CdPbSe2 (R-3m); PET-OMAD-S (machine-learned potential); volume 25.2 Å³/atom
Ru5Pt (P-6m2), +0.75% biaxial strain in the (0001) plane; r2SCAN meta-GGA; volume 14.0 Å³/atom
rock-salt cesium chloride (Fm-3m), under biaxial strain of -2% in the (001) plane; GGA-PBEsol; volume 39.7 Å³/atom; vs measured: unstrained CsCl (Fm-3m): volume 43.24 Å³/atom (diffraction)
trigonal B2NP (P3m1); r2SCAN+D3(BJ); volume 10.0 Å³/atom
rhombohedral hafnium zirconium selenide HfZrSe4 (R-3m), at 6 gigapascals; GGA-PBEsol; volume 19.7 Å³/atom
monoclinic gallium aluminum nitride GaAlN2 (Cm), under biaxial strain of -1% in the (001) plane; GGA-PBE; volume 11.0 Å³/atom
monoclinic Au-Ag-In-Pb compound AuAg7InPb (Pm); vdW-DF-C09; volume 18.7 Å³/atom
monoclinic hafnium molybdenum oxide HfMoO5 (Cm), ordered, space group Cm, 71% unlike pairs; GGA-PBEsol; volume 14.1 Å³/atom
cubic mercury manganese aluminum selenide HgMnAl4Se8 (F-43m); GGA-PBEsol (remark: not the ground state); volume 22.1 Å³/atom
rhombohedral W-Mo compound WMo (R3), under biaxial strain of -3.6% in the (10-10) plane; MACE-MPA-0 (machine-learned potential); volume 15.7 Å³/atom
trigonal Ga2TeSe (P3m1), uniaxial [11-20] strain of -1.6%; MACE-MPA-0+D3(BJ) (machine-learned potential); volume 26.7 Å³/atom
cubic SiO2 (silicon dioxide) (Fd-3m), uniaxial [111] strain of +2.4%; PET-OMAD-S+D3(BJ) (machine-learned potential); volume 17.2 Å³/atom; vs measured: unstrained SiO2 (Fd-3m): volume 15.04 Å³/atom (diffraction)
monoclinic tantalum niobium vanadium carbide TaNb2VC2 (Cm); r2SCAN meta-GGA; volume 13.3 Å³/atom
Li2BiSbS4 (Pmma), at 1 GPa; PET-OMat-S (machine-learned potential); volume 20.7 Å³/atom
Ru2CoNiSi8 (R3m), at 4 GPa; MACE-MPA-0 (machine-learned potential); volume 13.8 Å³/atom
tetragonal barium manganese oxide BaMn4O8 (I4/m); PBE+U; volume 11.6 Å³/atom